Computed values

Formula	Space group	Case	Method	Remark	Result	observed
ScMg	P4/mmm, #123	-	r2SCAN+rVV10	-	calculated energy gap 0.00 eV	-
MoB4	Immm	-	PET-OMat-S (machine-learned potential)	-	volume 8.6 Å³ per atom	-
TiSiC2	Cm, #8	As substituting for C (site 3 of 10), substitution level 1/20	revPBE	doubtful: it includes the strain energy of another functional's geometry	ΔE_sub 2.31 eV	-
RhF3	R-3c, #167	-	DFT (PBEsol)	-	ΔE_f -1.56 eV/atom	formation enthalpy -143.6 kcal/mol (298 K)
In2BN3	Cmc21	-	DFT (PBEsol)	-	mean interatomic distance between boron and its 4 nearest neighbouring atoms 1.611 Å	-
WNbTaHf2C5	Cm, #8	-	PET-OMat-S (machine-learned potential)	-	volume 11.6 Å³ per atom	-
Zr4HfC2N3	Cm, #8	neutral H interstitial, 30-atom supercell, referenced to the pure elements	DFT (PBE)	-	defect formation energy 1.30 eV	-
SiO2	P2_1, #4	(100) facet, d_slab = 4.4 Å	DFT (PBEsol)	-	γ_surf 0.55 J m⁻²	SiO2 (phase not stated): mean surface energy 0.307 J/m² (silica)
GaAl2P3	P3m1, #156	Sn substituting for Al (site 2 of 2), substitution level 1/8	DFT (PBEsol)	doubtful	total spin moment m_s of the cell 0.000 Bohr magnetons; largest on-site spin moment 0.000 Bohr magnetons	-
ZnPd2La	P6_3/mmc, #194	(10-10) facet, d_slab = 11.4 Å	r2SCAN meta-GGA	-	density of electronic states g(E) within roughly 0.2 eV on either side of the Fermi level 0.455 states/eV per atom	-
Al4PAs3	Pmm2, #25	Pb substituting for Al (next to 4 As), substitution level 1/16	DFT (PBEsol)	-	ΔE_sub 2.10 eV	-
rhombohedral Sb	-	substitutional Pb impurity, 12.5% Pb-doped, under -1% (0001) epitaxial strain	SCAN	-	density of electronic states g(E) within roughly 0.4 eV on either side of the Fermi level 0.335 states/eV per atom	-
TiHf3O8	C222, #21	neutral vacancy on the Hf sublattice (site 2 of 2), simulation box of 36 atoms	DFT (PBE)	-	mean outward relaxation of the nearest neighbours around the defect 0.235 Å; largest displacement magnitude among host-lattice atoms 0.498 Å	-
Mo2SeTe3	P3m1	neutral Mo vacancy (site 1 of 4), 36-atom cell, from the pure elements	r2SCAN+rVV10	doubtful: it includes the strain energy of another functional's geometry	defect formation energy 3.83 eV	-
eta-Ru2Zr4N	-	neutral interstitial Ru, 28-atom supercell, referenced to the pure elements	DFT (PBEsol)	-	defect formation energy 4.79 eV	-
CuPt-ordered GaAlAs2	-	-	GFN1-xTB (tight binding)	-	volume 22.8 Å³ per atom	-
2H-TaS2	P6_3/mmc, #194	two-dimensional structure, 1 layer thick	LDA (VWN)	-	density of electronic states g(E) within roughly 0.2 eV on either side of the Fermi level 0.753 states/eV per atom	-
Al6Sb5As	Pm, #6	neutral As on the Al site (site 2 of 6), 24-atom supercell, referenced to the pure elements	DFT-LDA	doubtful: it includes the strain energy of another functional's geometry	defect formation energy 1.48 eV	-
W3NbS8	P-6m2, #187	-	PBE+D3(BJ)	-	density of electronic states g(E) within roughly 0.4 eV on either side of the Fermi level 0.188 states/eV per atom	-
2H-MoTe2	P6_3/mmc, #194	two-dimensional structure, layer count 3	DFT-LDA	-	directional harmonic mean hole mass ⟨1/m_h*⟩⁻¹ 2.247 m_e	-
BaCdAsF	P4/nmm	(100) surface, 6.6 Å film	PBE0@PBE	-	calculated direct band gap 2.032 eV	-
Pb2SnS3	Immm, #71	(010) facet, d_slab = 8.8 Å	PET-OMAD-S (machine-learned potential)	-	γ_surf 0.30 J m⁻²	-
ZnMgO2	P3m1, #156	(11-20) facet, d_slab = 6.5 Å	HSE06@PBE	-	calculated energy gap 4.00 eV	ZnMgO2 (alloy, P63mc): band gap 4.5 eV (film)
In4P3As	Cm	(010) surface, 4.2 Å film	DFT (PBEsol)	-	γ_surf 0.51 J m⁻²	-